[r2SCAN+SOC] fluorite-type AuIn2: atomic volume = 23.4 Å3/atom; vs experimental value: volume 22.91 Å³/atom (diffraction)
[PBEsol] Al2 Ga2 N3 P1 [Cmm2], biaxially strained by +1.5% in the (001) plane, cell otherwise fixed (remark: without LO-TO splitting): highest optical phonon frequency at Γ = 574 cm⁻¹
[PBEsol] ScAsS3 [R3c]: min. optical phonon freq. at Γ (imag. as negative) = 66.22 cm⁻¹, average high-frequency dielectric constant = 9.324, polarization-averaged long-wavelength refractive index = 3.054
[HSE12s] rock-salt SnSe [Fm-3m], -1.2% uniaxial strain along [110]: strain energy per atom = 0.743 meV per atom, uniaxial stress (tension positive) = -0.731 GPa
[PBEsol] Cd4 Mg2 Se5 Te1 [P3m1] (remark: doubtful: the gap is so narrow that the bands may be inverted): m_e* = 0.09 mₑ
[LAK] Br6 In2 La1 Na1 [R3] (remark: doubtful: it includes the strain energy of another functional's geometry): ΔH_f = -1.78 eV/atom
[vdW-DF3-opt2] C2 In4 S1 Se1 [I-4]: atomic volume = 21.5 Å3/atom
[HSE06] Ba1 Cu2 O3 [Cmmm]: computed bandgap = 0.00 eV
[r2SCAN] Au1 In2 Pd2 Sb1 [R-3m]: near-Fermi-level density of states (DOS, window half-width ≈ 0.2 eV) = 0.479 states/eV per atom, intraband plasma frequency ω_p (isotropic average) = 6.654 eV, Drude plasma frequency for light polarized in the basal plane = 7.152 eV, Drude ħω_p (c-axis component) = 5.523 eV, ρ_0λ averaged over transport directions = 10.10 10⁻¹⁶ Ω m², basal-plane ρλ = 9.345 10⁻¹⁶ Ω m²
[HSE06] GaGeP [P3m1], +1.5% shear strain between [0001] and [11-20] (remark: without LO-TO splitting): highest optical phonon frequency at Γ = 384 cm⁻¹
[optB86b-vdW] Cr3Si-type trimolybdenum silicide: ΔH_f = -0.31 eV/atom; vs experimental value: formation enthalpy -27.82 kcal/mol (298 K)
[MACE-MPA-0 (machine-learned potential)] Ba5 O1 S1 Sb2 [P4/mmm] (remark: without LO-TO splitting): highest optical phonon frequency at Γ = 243 cm⁻¹
[rVV10] ordered CuBr1.5Cl0.5 [Pm], at the lattice parameters of Ag2Br3Cl: min. optical phonon freq. at Γ (imag. as negative) = 36.70 cm⁻¹
[LDA] Bi1 In1 Ni1 [F-43m]: computed bandgap = 0.00 eV
[r2SCAN] Co1 Si1 Zr1 [P4/nmm]: near-Fermi-level density of states (DOS, window half-width ≈ 0.4 eV) = 0.643 states/eV per atom
[PBEsol] LaCrO4 [I41/a]: atomic volume = 13.1 Å3/atom
[PET-OMAD-S (machine-learned potential)] Ba1 Ga3 Mg1 [I4mm] (remark: without LO-TO splitting): highest optical phonon frequency at Γ = 250 cm⁻¹
[r2SCAN] As2 Eu1 Ni1 V1 [I-4m2]: ΔH_f = -0.87 eV/atom
[LDA] Au1 Cu1 K2 Se2 [C2/m]: atomic volume = 28.5 Å3/atom
[PBEsol] Nb5 Zn1 [Cmmm]: computed bandgap = 0.00 eV
[HSE06] Ca2 Pb1 Sn3 Te6 [C2]: ΔH_f = -0.81 eV/atom
[GLLB-SC] AgSnGaF6 [P3], -3% biaxial strain in the (0001) plane: computed direct band gap = 5.642 eV
[MACE-MPA-0 (machine-learned potential)] tin sesquioxide [P21/c]: ΔH_f = -1.59 eV/atom
[r2SCAN] At4 Au1 In1 [I-4]: computed direct band gap = 1.190 eV
[HISS] zinc-blende indium(III) antimonide, uniaxial [110] strain of -1%: computed bandgap = 0.73 eV; vs experimental value: unstrained InSb (zinc blende, F-43m): band gap 0.23 eV (literature experimental data extrapolated to 0 K)
[PBEsol+U] Ag5 Ba1 [F-43m]: near-Fermi-level density of states (DOS, window half-width ≈ 0.2 eV) = 0.602 states/eV per atom
[LDA] Mo3 Ni1 [Cmmm]: ΔH_f = 0.03 eV/atom
[PBEsol] Au1 Ga1 La1 Ni1 [R3m]: min. optical phonon freq. at Γ (imag. as negative) = 91.66 cm⁻¹
[HSE06] SnGe3 [P-4m2] (remark: doubtful: it includes the strain energy of another functional's geometry): ΔH_f = 0.05 eV/atom
[MACE-MPA-0 (machine-learned potential)] As2 Br1 I1 Zn4 [I-4], biaxially strained by +0.8% in the (100) plane: atomic volume = 27.5 Å3/atom
[HSE06] Al1 Cu1 Ga1 [I4mm] (remark: doubtful: it includes the strain energy of another functional's geometry): energy per atom referenced to the F-43m structure = 106.5 meV per atom
[PET-OMAD-S (machine-learned potential)] ordered WGe0.5Si1.5 [P4/nmm]: min. optical phonon freq. at Γ (imag. as negative) = 125.0 cm⁻¹